| Formula | Symmetry | Case | measured | Functional | Remark | Result |
|---|---|---|---|---|---|---|
| BaMgCu2P2 | P-3m1 | +1.5% biaxial strain in the (10-10) plane | - | LDA | - | density of electronic states g(E) within roughly 0.2 eV on either side of the Fermi level 0.123 states/eV per atom |
| ScAu6Zn | P4/mmm | - | - | LDA | - | density of electronic states g(E) within roughly 0.2 eV on either side of the Fermi level 0.440 states/eV per atom |
| PbZrSi2O7 | C2 | on the lattice of CaZrSi2O7 | - | r2SCAN | doubtful | direction-averaged hole mass m_h (harmonic mean) 1.776 m_e |
| Sr2Ga2Bi | Cmmm | +1% (001) biaxial strain | - | HSEsol+SOC | - | volume 29.0 Å³ per atom |
| tetrataenite (FeNi) | - | pressurized to 4 GPa | Fe0.5Ni0.5 (alloy, Fm-3m) at ambient pressure: saturation moment per atom = 1.69 μB (experimental value quoted from Swartzendruber et al.) | r2SCAN | - | magnetic moment per atom 1.73 μ_B/atom |
| LiTiCoSn | F-43m | - | - | PET-OMat-S (machine-learned potential) | - | volume 14.3 Å³ per atom |
| CoNi5 | P4/mmm | +1.5% biaxial strain in the (001) plane | - | HSE06 | - | magnetic moment per atom 1.01 μ_B/atom |
| PbSn4HgSe6 | P2/m | - | - | MS-PBEl | - | density of electronic states g(E) within roughly 0.4 eV on either side of the Fermi level 0.247 states/eV per atom |
| MgPbSnS3 | P3m1 | - | - | MACE-MPA-0 (machine-learned potential) | - | minimum optical phonon frequency ω_min at the Γ point (imaginary modes negative) 44.72 cm^-1 |
| Ni3Tl2SeS | R3m | - | - | BLYP | - | density of electronic states g(E) within roughly 0.2 eV on either side of the Fermi level 0.700 states/eV per atom |
| monoclinic gadolinium niobate | - | +3% (001) biaxial strain | - | mBEEF | - | magnetic moment per atom 1.17 μ_B/atom |
| C6H14P4O4Te2 | P-1 | - | - | rVV10 | without LO-TO splitting | highest optical phonon frequency at Γ 3092 cm^-1 |
| ZnGeF6 (zinc hexafluorogermanate) | P-31c | - | - | GLLB-SC | - | electron effective mass m* 0.59 m_e |
| Li6PO5Br | F-43m | +1.5% biaxial strain in the (001) plane, other dimensions held | - | DD-PBE0 | - | calculated lowest direct bandgap 8.525 eV |
| Ga4AsSb3 | I-42m | - | - | PET-OMat-S (machine-learned potential) | - | G_VRH 30.28 GPa; Young's modulus (Voigt–Reuss–Hill average) 74.80 GPa; second-order elastic constant C11 75.39 GPa; second-order elastic constant C12 33.06 GPa; second-order elastic constant C13 33.04 GPa; second-order elastic constant C33 74.73 GPa |
| InGa5P2As4 | Pm | +2.4% (001) biaxial strain | - | PBEsol | doubtful: the gap is so narrow that the bands may be inverted | electron effective mass m* 0.03 m_e |
| VPt2S2Se4 | P3m1 | FM | - | HSE06+D3(BJ) | - | calculated bandgap 0.00 eV |
| SrWF6 | C2/m | - | - | PET-MAD-S 1.6 (machine-learned potential) | doubtful: it relaxed to a cell whose proportions differ from the given one's by over 8% | G_VRH 23.69 GPa; Young's modulus (Voigt–Reuss–Hill average) 62.42 GPa; total energy with respect to the P312 structure -21.28 meV atom⁻¹; polycrystalline Poisson's ratio ν (Hill average) 0.318; polycrystalline P-wave velocity 3.952 km s⁻¹; transverse acoustic velocity v_T in polycrystalline form 2.043 km s⁻¹ |
| Au4AgIn | Cmmm | - | - | HISS | - | calculated bandgap 0.00 eV |
| Ag4Zn2SiGeSe4Te4 | C2 | - | - | r2SCAN | - | electron effective mass m* 0.12 m_e |
| SbAs (antimony arsenide) | C2/c | - | SbAs (R3m): band gap = 0 eV (metallic, no gap) | rev-vdW-DF2 | - | calculated bandgap 0.00 eV |
| USi2 (uranium disilicide) | Cmmm | - | - | HSE06 | - | calculated bandgap 0.00 eV |
| C2H7N3S2 | P-1 | pressurized to 3 GPa | - | SOGGA | doubtful: the cell may not be fully relaxed | electron effective mass m* 1.49 m_e |
| Cu4Ru2NiAl9 | P4mm | - | - | r2SCAN | - | density of electronic states g(E) within roughly 0.4 eV on either side of the Fermi level 0.268 states/eV per atom; G_VRH 44.26 GPa; Young's modulus (Voigt–Reuss–Hill average) 120.7 GPa; second-order elastic constant C11 257.4 GPa; second-order elastic constant C12 64.30 GPa; second-order elastic constant C13 129.9 GPa |
| PuOs2Ge2 | I4/mmm | - | - | PBEsol | - | minimum optical phonon frequency ω_min at the Γ point (imaginary modes negative) 70.00 cm^-1 |
| ZnHg3Te4 | P-43m | - | - | PBEsol | - | volume 32.7 Å³ per atom |
| Sn5S6 | R-3m | - | - | rev-vdW-DF2 | - | calculated bandgap 0.00 eV |
| Cd6HgTe7 | R3m | - | - | SG4 | - | calculated lowest direct bandgap 0.274 eV |
| Pt3S4 | C2/m | - | - | r²SCAN+rVV10 | - | mean Pt-site bond distance (CN = 6) 2.524 Å |
| MgScAl6 | P4/mmm | -1% biaxial strain in the (001) plane | - | revTPSS | - | calculated bandgap 0.00 eV |
| MoCu3 | Pmmn | - | - | PBEsol | - | E_f 0.34 eV atom⁻¹ |
| NiWAs2 | P63/mmc | - | - | r2SCAN | - | bulk modulus K 173 GPa |